Simulation summary

r2SCAN predicts that intermetallic FeCo2Ga (Fm-3m, no. 225) (at 6 gigapascals) has an incompressibility of 232 GPa.

r2SCAN gives RaPtCl6 (radium platinum chloride) (R-3m, no. 166) an incompressibility of 25 GPa.

PBEsol predicts that InAl2P3 (indium aluminum phosphide) (Imm2, no. 44) (in the unit cell of InAl2As3) has an incompressibility of 47 GPa.

PET-OMat-S (machine-learned potential) gives MnFePtNi (Pmmm) an incompressibility of 110 GPa.

PET-OMat-S (machine-learned potential) gives intermetallic Ta3Mo5 (Imm2, no. 44) an incompressibility of 231 GPa.

PBEsol predicts that cubic Laves phase HfW2 has an incompressibility of 236 GPa.

PET-OMat-S (machine-learned potential) predicts that intermetallic Co3Mn2Al2Ni (P-4m2, no. 115) has an incompressibility of 188 GPa.

SevenNet-l3i5 (machine-learned potential) predicts that intermetallic Fe6GaSn (P-6m2, no. 187) has an incompressibility of 130 GPa.

rev-vdW-DF2 predicts that 1T-titanium disulfide has an incompressibility of 42 GPa. Experiment gives TiS2 (P-3m1) a bulk modulus of 45.9 GPa.

PBEsol gives ordered Sn0.2Si0.8 (I4_1/amd, no. 141) (in the unit cell of GeSi4) an incompressibility of 117 GPa.

r2SCAN predicts that ordered In0.8Ga0.2N (I-4m2, no. 119) has an incompressibility of 148 GPa.

SevenNet-0 (machine-learned potential) gives Ni3CuAl3 (R3m) an incompressibility of 147 GPa.

MACE-MPA-0 (machine-learned potential) gives intermetallic Pd6CoNi2Sn3 (C2/m, no. 12) an incompressibility of 142 GPa.

PBEsol predicts that MoFe3 (Pm-3m) has an incompressibility of 282 GPa.

PET-OMat-S (machine-learned potential) gives intermetallic Cu5Ni7 (P3m1, no. 156) an incompressibility of 180 GPa.

PBEsol predicts that PtSTe (F-43m) has an incompressibility of 46 GPa.

PBEsol predicts that intermetallic Zr8NiPdGa2 (P422, no. 89) has an incompressibility of 122 GPa.

PET-OMat-S (machine-learned potential) predicts that intermetallic MnFe3Co (I4mm, no. 107) has an incompressibility of 134 GPa.

PET-OMat-S (machine-learned potential) gives intermetallic Ti4FeAl5 (P4/mmm, no. 123) an incompressibility of 116 GPa.

MACE-MPA-0 (machine-learned potential) gives intermetallic FeCo2Al4 (I4/mmm, no. 139) an incompressibility of 150 GPa.

GFN1-xTB (tight binding) predicts that Be4CdSe5 (P3m1) has an incompressibility of 73 GPa.

PET-OMat-S (machine-learned potential) gives intermetallic Y3Ru2Al (P4/mmm, no. 123) (in the unit cell of Y3Ru2In) an incompressibility of 70 GPa.

PET-OMAD-S (machine-learned potential) predicts that Pb2 S2 Se1 Zn1 (C2, no. 5) has an incompressibility of 47 GPa.

PBEsol predicts that BeMg3S4 (beryllium magnesium sulfide) (P-43m, no. 215) has an incompressibility of 66 GPa.

optPBE-vdW predicts that Hg2 S1 Te2 Zn1 (I-4m2, no. 119) has an incompressibility of 40 GPa.

PBEsol gives Co3 O8 P2 (P-1, no. 2) an incompressibility of 88 GPa. As measured, Co3 O8 P2 (farringtonite-type monoclinic, P21/c) has a bulk modulus of 75 GPa (300 K, high-pressure powder XRD).

PBEsol predicts that K2TlBr3 (potassium thallium bromide) (Immm, no. 71) has an incompressibility of 17 GPa.

PET-OMat-S (machine-learned potential) gives Hf3SnSi (hafnium tin silicide) (Cmmm, no. 65) an incompressibility of 122 GPa.

MACE-MPA-0 (machine-learned potential) gives Y2Se3 (yttrium(III) selenide) (Ia-3, no. 206) an incompressibility of 49 GPa.

PET-MAD-S 1.6+D3(BJ) (machine-learned potential) gives AgYF4 (silver yttrium fluoride) (P4/mmm, no. 123) an incompressibility of 90 GPa.

PET-MAD-S 1.6 (machine-learned potential) predicts that ordered PbAs0.5P0.5 (Amm2, no. 38) has an incompressibility of 45 GPa.

MACE-MPA-0 (machine-learned potential) predicts that Zr4WN5 (zirconium tungsten nitride) (R-3m, no. 166) has an incompressibility of 254 GPa.